Computed values

Y5Ge3O (P63/mcm), La substituting for Y (8-fold site), 1 in 20
functional: r2SCAN+SOC
electronic DOS in a window of about ±0.4 eV centered on the Fermi energy: 0.381 states/eV per atom

Mg4SbAsN (Cmcm)
functional: r2SCAN+D4
electronic DOS in a window of about ±0.4 eV centered on the Fermi energy: 0.419 states/eV per atom

ordered CaMg0.5Zn1.5 (P6_3/mmc), neutral Mg-site vacancy, 36-atom cell
functional: LDA
electronic DOS in a window of about ±0.4 eV centered on the Fermi energy: 0.580 states/eV per atom

TaWMoP3 (P-6m2), Nb-on-Ta substitution (site 1 of 2), 1 in 6
functional: PBEsol
electronic DOS in a window of about ±0.4 eV centered on the Fermi energy: 0.418 states/eV per atom

CoNi2RuCu3 (Imm2)
functional: OFR2
electronic DOS in a window of about ±0.4 eV centered on the Fermi energy: 1.071 states/eV per atom
spin polarisation in the vicinity of the Fermi level: -39.75 %
largest on-site spin moment: 1.757 Bohr magnetons

Ag12Zn3Al (P4/mmm), neutral Zn-site vacancy (site 1 of 2), 32-atom cell
functional: r2SCAN
electronic DOS in a window of about ±0.4 eV centered on the Fermi energy: 0.279 states/eV per atom

Nb3S (Pm-3n)
functional: PBEsol
electronic DOS in a window of about ±0.4 eV centered on the Fermi energy: 0.547 states/eV per atom
shear modulus (VRH average): 81.15 GPa
isotropic Young's modulus in the Voigt–Reuss–Hill (VRH) scheme: 212.1 GPa
C11: 289.7 GPa
C12: 129.4 GPa
C44: 81.82 GPa

CuGaCr4S8 (F-43m)
functional: PBEsol
remark: not the ground state; doubtful: the moment doesn't fit the electron count, so bands are partly filled on this k-mesh
electronic DOS in a window of about ±0.4 eV centered on the Fermi energy: 0.272 states/eV per atom
spin polarisation in the vicinity of the Fermi level: 75.01 %
largest on-site spin moment: 2.700 Bohr magnetons
observed: ordered moment = 2.47 μB (for Cr, 2 K, powder neutron diffraction)

Y8Sn5Bi (I-4), neutral Bi-on-Y antisite defect (site 1 of 2), 28-atom cell
functional: r2SCAN+SOC
electronic DOS in a window of about ±0.4 eV centered on the Fermi energy: 0.451 states/eV per atom

ScCuAlSn (Pmmm)
functional: rev-vdW-DF2
electronic DOS in a window of about ±0.4 eV centered on the Fermi energy: 0.373 states/eV per atom

ScZrN (P3m1)
functional: PBEsol
electronic DOS in a window of about ±0.4 eV centered on the Fermi energy: 0.765 states/eV per atom

CoNiCuAl3 (P4mm), Au substituting for Ni, 1 in 4
functional: PBEsol
electronic DOS in a window of about ±0.4 eV centered on the Fermi energy: 0.342 states/eV per atom
spin polarisation in the vicinity of the Fermi level: 1.79 %
total spin moment ms of the cell: 1.746 Bohr magnetons
largest on-site spin moment: 0.504 Bohr magnetons

Sr3MnN3 (P6_3/m)
functional: PBEsol
electronic DOS in a window of about ±0.4 eV centered on the Fermi energy: 0.467 states/eV per atom
spin polarisation in the vicinity of the Fermi level: 54.43 %
largest on-site spin moment: 0.874 Bohr magnetons

Be12W (I4/mmm), neutral W-site vacancy, 52-atom cell
functional: revTPSS
electronic DOS in a window of about ±0.4 eV centered on the Fermi energy: 0.168 states/eV per atom

Zn5Pb3Si4 (P-43m)
functional: TM
electronic DOS in a window of about ±0.4 eV centered on the Fermi energy: 0.355 states/eV per atom

Y3Mn2Ge7 (P2/m)
functional: LDA
electronic DOS in a window of about ±0.4 eV centered on the Fermi energy: 0.596 states/eV per atom

Ta4AuC2As (P-6m2)
functional: r2SCAN+SOC
electronic DOS in a window of about ±0.4 eV centered on the Fermi energy: 0.338 states/eV per atom

Sc3InS (Pm-3m), neutral H interstitial, 40-atom cell
functional: LDA
electronic DOS in a window of about ±0.4 eV centered on the Fermi energy: 0.616 states/eV per atom

Ba2CaTaO6 (C2/m)
functional: TPSS
electronic DOS in a window of about ±0.4 eV centered on the Fermi energy: 0.863 states/eV per atom

δ-WN, Rh-on-W substitution, 1 in 18
functional: vdW-DF3-opt1
electronic DOS in a window of about ±0.4 eV centered on the Fermi energy: 0.448 states/eV per atom

Hf4ZrN4 (I4/m), W substituting for Hf, 1 in 16
functional: PBEsol
electronic DOS in a window of about ±0.4 eV centered on the Fermi energy: 0.383 states/eV per atom

Sr3Ag2Ga7 (C2/m), neutral Ga-site vacancy (7-fold site), 36-atom cell
functional: HSE06
electronic DOS in a window of about ±0.4 eV centered on the Fermi energy: 0.340 states/eV per atom

MgAu6In (P-6m2)
functional: HSE06
remark: doubtful
electronic DOS in a window of about ±0.4 eV centered on the Fermi energy: 0.270 states/eV per atom

Mg2In5Bi (Pbam), neutral In-site vacancy (site 1 of 3), 32-atom cell
functional: LDA
electronic DOS in a window of about ±0.4 eV centered on the Fermi energy: 0.452 states/eV per atom